[AM05] Si2N2O [Cmc2_1, #36], pressurized to 3 GPa: volume per atom = 12 Å³ per atom; vs experiment: Si2N2O (Cmc21) at ambient pressure: volume = 11.81 Å³/atom (diffraction)
[PBEsol] rock-salt InN [Fm-3m]: Voigt–Reuss–Hill shear modulus = 104.8 GPa, modulus of elasticity (Hill average) = 263.1 GPa, C11 = 286.8 GPa, C12 = 126.1 GPa, C44 = 125.1 GPa, Γ-point frequency of the computational cell's topmost phonon branch = 478.3 cm^-1